crystal; space group; case; method; remark; result; experimental value
Cd2Zn3Se4Te; Imm2; +3% biaxial strain parallel to (001); r2SCAN+D4; -; volume per atom 26.5 A^3/atom; -
C2Si3; Cm; -3.6% uniaxial strain along [100]; MACE-MPA-0 (machine-learned potential); -; "strain energy 10.55 meV atom⁻¹; uniaxial stress (+ tensile, − compressive) -8.007 GPa"; -
Zn3CrAlO6; R3m; -; PBE+U; -; E_f -2.27 eV/atom; -
AgPd2Sn; R3m; -; DFT-PBEsol; -; E_f -0.35 eV/atom; -
YGaAlN3; P2_1; -; DFT-PBE; -; "density 4.810 g cm⁻³; mean nearest-neighbour (NN) spacing 1.973 Å"; -
GeSnO3; Amm2; under 7.5 GPa; DFT-PBE; -; lowest q = 0 optical phonon frequency ν_opt (minus sign if imaginary) -217.2 cm^-1; -
Bi2Sb2Se3Te3; Cm; -; PBE+D3(BJ); -; volume per atom 29.9 A^3/atom; -
YGa4AlN6; Cm; -; SevenNet-l3i5 (machine-learned potential); without LO-TO splitting; highest optical phonon frequency at Γ 666 cm^-1; -
SnSi11; C222; under 3 GPa; WC; -; density of states N(E) averaged over approximately EF ± 0.4 eV 0.361 states/eV per atom; -
rock-salt HfC; -; under uniaxial strain of -2% in the [001] direction; DFT-PBE; -; lowest q = 0 optical phonon frequency ν_opt (minus sign if imaginary) 418.6 cm^-1; -
Ta2O5; Pmmn; -; HSE06@PBE; -; calculated minimum direct band gap 4.695 eV; Ta2O5 (Amm2): band gap = 4.0 eV (powder, diffuse reflectance)
HfTi3CN; Amm2; uniaxial [100] strain of -3%, laterally clamped; DFT-PBE; -; density of states N(E) averaged over approximately EF ± 0.2 eV 0.564 states/eV per atom; -
TiNbNO3; P2_1; at the lattice parameters of ZrNbNO3; DFT-HSE06; -; calculated bandgap 3.36 eV; -
HfZrSe2Te2; P2/m; at the lattice parameters of HfPtSe2Te2; DFT-r2SCAN; -; "mean nearest-neighbour (NN) spacing 2.718 Å; ⟨d⟩ from the Zr site to its 6 NNs 2.745 Å"; -
KGdIr2S6; P4/mmm; -; DFT-PBE; -; volume per atom 20.5 A^3/atom; -
MnSe2; Pa-3; +3% biaxial strain in the (001) plane, other dimensions held; MACE-MPA-0 (machine-learned potential); not the ground state; "strain energy 12.63 meV atom⁻¹; average in-plane normal stress (+ tensile, − compressive) 3.192 GPa"; -
In3GaAlP5; Imm2; -; DFT-r2SCAN; -; longest center-to-vertex distance in the P coordination polyhedron 2.542 Å; -
AsSbSeTe2; -; sheet; DFT-PBE; -; direction-averaged hole mass mh (harmonic mean) 0.339 mₑ; -
LaAlO3; Imma; +3.6% biaxial strain parallel to (001); DFT-PBEsol; doubtful; direction-averaged hole mass mh (harmonic mean) 1.648 mₑ; -
B2 AlPd; Pm-3m; uniaxial [110] strain of +1.6%, laterally clamped; DFT-PBE; -; lowest q = 0 optical phonon frequency ν_opt (minus sign if imaginary) 205.7 cm^-1; -
ZnO; F-43m; -; PBEsol+D3(BJ); -; "modulus of rigidity (Hill average) 37.37 GPa; Hill-averaged Young's modulus 103.6 GPa; elastic stiffness coefficient c11 175.1 GPa; elastic stiffness coefficient c12 139.7 GPa; elastic stiffness coefficient c44 61.28 GPa"; "ZnO (wurtzite, P63mc): Young's modulus = 126 GPa (single crystal, average computed from measured stiffnesses); ZnO (zincite, P63mc): shear modulus = 44.2 GPa (polycrystal, 298 K, 99% dense, ultrasonic interferometry)"
PbSiGe2; P3m1; at the lattice parameters of SnSiGe2; DFT-PBEsol; -; density of states N(E) averaged over approximately EF ± 0.2 eV 0.186 states/eV per atom; -
Nb2InC MAX phase; P6_3/mmc; +1.5% (11-20) biaxial strain, out-of-plane dimension fixed; DFT-PBEsol; -; "density of states N(E) averaged over approximately EF ± 0.2 eV 0.457 states/eV per atom; strain energy 8.138 meV atom⁻¹; average in-plane normal stress (+ tensile, − compressive) 5.844 GPa"; -
barium monoferrite (BaFe2S4); -; +1.6% biaxial strain parallel to (001); DFT-PBE; -; "direction-averaged hole mass mh (harmonic mean) 2.092 mₑ; highest spin moment of any atom 2.619 μ_B; strain energy 2.047 meV atom⁻¹; average in-plane normal stress (+ tensile, − compressive) 1.043 GPa"; -
PdPtZn2; P4/mmm; -; rVV10; doubtful: it includes the strain energy of another functional's geometry; E_f -0.51 eV/atom; -
Fe3Co2Ni; P4/mmm; uniaxial [001] strain of +3%, laterally clamped; DFT-PBE; -; magnetic moment per atom 2.05 μB per atom; -
Ag5In; Pmm2; -; DFT (LDA); -; volume per atom 17.0 A^3/atom; -
Y3ScIn2N6; Pmmm; +2% biaxial strain parallel to (001); DFT-HSE06; -; calculated bandgap 1.19 eV; -
r-BN; -; -; DFT (LDA); -; "elastic stiffness coefficient c33 30.14 GPa; elastic stiffness coefficient c44 6.49 GPa; isotropic Poisson ratio (VRH) 0.220"; BN (cubic, F-43m): Poisson's ratio = 0.15
CsRbHfI6; F-43m; -; DFT-PBEsol; without LO-TO splitting; highest optical phonon frequency at Γ 153 cm^-1; -
Ni3PtSi4; Pm; under uniaxial strain of -1.2% in the [001] direction; DFT-PBEsol; -; calculated bandgap 0.00 eV; -
Bi3SbSe3Te3; R3m; -; DFT (LDA); doubtful: it includes the strain energy of another functional's geometry; E_f -0.26 eV/atom; -